Within GGA-PBEsol, GeSeSnTe(11-20) surface (R3m) (thickness t = 6.3 Å) is found to have a surface formation energy of 0.44 J m-2.
A neutral N self-interstitial in N8SiTi5 (I-4) (28-atom host supercell) was studied in r²SCAN, where its maximum local spin moment equals 0.236 μ_B.
Within MACE-MPA-0 (machine-learned potential), the (110) surface of diaspore (HAlO2) (Pnma) (6.9 Å film) is found to have a surface formation energy of 2.02 J m-2. Measurements on HAlO2 (boehmite, Cmcm) find a mean surface energy of 0.5 J/m².
A neutral vacant As site in Al4AsP3 (P-4m2) (biaxially strained by +1.5% in the (001) plane, cell of 32 atoms) was studied in r²SCAN, where its maximum local spin moment equals 0.058 μ_B.
Within PBEsol+D3, 2H-SiC (P63mc) is found to have a V/N of 10.4 A^3/atom. Measurements on SiC (P63mc) find a volume of 10.34 Å³/atom (diffraction).
A neutral Si vacancy in YAlSi (Cmcm) (36-atom cell, from the pure elements) was studied in GGA-PBEsol (remark: doubtful: it includes the strain energy of another functional's geometry), where its ΔEf equals 1.71 eV.
Within LDA, AlGa2P3(11-20) surface (P3m1) (thickness t = 3.8 Å) is found to have a mean nearest-neighbour distance of 2.269 angstrom, a z_max − z_min of the slab's atomic positions of 2.341 angstrom and a minimum nearest-neighbour distance of 2.262 angstrom.
Within GGA-PBEsol, cadmium telluride(110) surface (thickness t = 11.4 Å) (remark: doubtful: it includes the strain energy of another functional's geometry) is found to have a surface formation energy of 0.28 J m-2.
Within LDA, Co2GeLa (R-3m) is found to have an electronic density of states near the Fermi level (within about 0.4 eV) of 0.956 states/eV per atom.
Within LDA, the (110) surface of zinc-blende InP (F-43m) (16.7 Å film) is found to have an ionization potential (IP) of 5.20 eV. In experiments on it, the ionisation energy is 5.68 eV (single crystal, (110) face, photoelectric threshold).
Within PET-OMat-S (machine-learned potential), Mn4NbTi (P63mc) is found to have an incompressibility of 185 GPa.
Within PW91, a (001) surface slab of Al5Co (thickness ≈ 13 Å, indexed as {111} in the underlying cubic cell, Ga substituted for the outermost Al) is found to have a calculated bandgap energy of 0.00 eV.